Simulation summary

Calculations on L12 Ni3Si with r2SCAN+rVV10 yield a lattice constant a of 3.455 Å. Measurements on it find a = 3.5 Å (L1_2).
With PBEsol, we obtain for B2 CoAl (space group Pm-3m, No. 221) a lattice constant a of 2.824 Å. Experiment gives CoAl (Pm-3m) a = 2.864 Å (β, CsCl type).
With PBEsol, we obtain for antifluorite Rb2S (space group Fm-3m) a lattice constant a of 7.673 Å. When it is measured, a = 7.65 Å (antifluorite).
Calculations on SbO2 (space group Pna21, No. 33) with PBEsol yield a lattice constant a of 5.477 Å, a lattice constant b of 4.843 Å and a lattice constant c of 11.805 Å. Measurements on it find a = 5.434, b = 4.809, c = 11.779 Å (diffraction, on the paper's own axes).
With vdW-DF3-opt2, we obtain for K2Au2SnS4 (space group P-1) a lattice constant a of 7.202 Å, a lattice constant b of 8.149 Å, a lattice constant c of 9.127 Å, a cell angle α of 72.15 degrees, a cell angle β of 82.97 degrees and a cell angle γ of 69.32 degrees.
Calculations on sulvanite-type Cu3NbSe4 with PBE+D3 yield a lattice constant a of 5.576 Å. In experiments on it, a = 5.655 Å (powder XRD).
With PBE+D3, we obtain for zircon LuVO4 a lattice constant a of 7.041 Å and a lattice constant c of 6.232 Å. In experiments on it, a = 7.025, c = 6.235 Å (powder).
With revPBE+D3, we obtain for alpha-Li2O a lattice constant a of 4.479 Å. As measured, Li2O (Fm-3m) has a = 4.612 Å (diffraction).